Calculated properties

According to DFT (LDA), NiPt2FeSi2 in R-3m, No. 166 has a volume per atom of 14.1 Å³/atom.
According to rev-vdW-DF2, TaMoS3Se in P3m1 (-0.5% biaxial strain in the (0001) plane) has a volume per atom of 19.1 Å³/atom.
According to MS2, GaInO3 in R3c, No. 161 has a volume per atom of 11.0 Å³/atom. In experiments on GaInO3 (P63/mmc), the volume is 11.42 Å³/atom (diffraction).
According to DFT-PBE, bcc Sn in Im-3m, No. 229 (P = 0.5 GPa) has a volume per atom of 27.4 Å³/atom. In experiments on Sn (I41/amd) at ambient pressure, the volume is 27.05 Å³/atom (diffraction).